DFT results

Formula  Symmetry  Case  Functional  Result  experiment
Sn2GeSiO8  Cmmm  -  DFT-PBEsol  longest O bond length in the first coordination shell 2.079 Å  -
ordered Sn0.1875Ge0.5625Si0.25  P3m1  -  DFT-PBEsol  E_f 0.08 eV per atom  -
Cu5Ca  P6/mmm  (0001) in-plane biaxial strain of +1%  DFT-r2SCAN  volume 15.0 A^3/atom  -
SbOBr  Pnma  -  PBE+D3(BJ)  lowest q = 0 optical phonon frequency ν_opt (minus sign if imaginary) 39.06 1/cm  -
SnHfSSe3  P3m1  -  DFT-r2SCAN  calculated electronic band gap 0.56 eV  -
ordered Sn0.5Ge0.5  I-4m2  ε_[110] = +3.6%, uniaxial  revPBE  D(E) averaged from about 0.2 eV below to about 0.2 eV above E_F 0.476 states/eV per atom; Fermi-surface average of v_F 12.03 10⁵ m/s  -
MoNbS2Se2  P3m1  -  PBE+D3(BJ)  volume 19.1 A^3/atom  -
Al3As2Sb  Cm  +3% biaxial strain parallel to (001), zero out-of-plane strain  DFT-r2SCAN  average nearest-neighbor distance ⟨d_NN⟩ 2.535 Å; minimum first-shell coordination distance d_min of Sb 2.674 Å; longest Sb bond length in the first coordination shell 2.697 Å  -
diamond-cubic Ge  Fd-3m  -  GFN1-xTB (tight binding)  H_V (empirical estimate) 4.920 GPa; polycrystalline longitudinal elastic wave velocity v_l 4.776 km/s; transverse wave speed c_T in a polycrystalline solid 2.567 km/s; Θ_D (elastic) 294.2 K  Knoop hardness 7.65 GPa, longitudinal speed of sound 5400 m/s, transverse speed of sound 3.26 km/s, Debye temperature 370 K (diamond structure, approximate value)
zincblende SiC  -  -  DFT-PBE  structural energy difference relative to the P3m1 form -458.2 meV/atom  -
GeSiN2O  Cc  ε_[010] = +1%, uniaxial  DFT-PBEsol  longest Ge bond length in the first coordination shell 1.836 Å; ⟨ε_⊥⟩ -0.135 %  -
In2Fe15Sm2  R-3m  -  DFT-PBE  E_f 0.07 eV per atom  -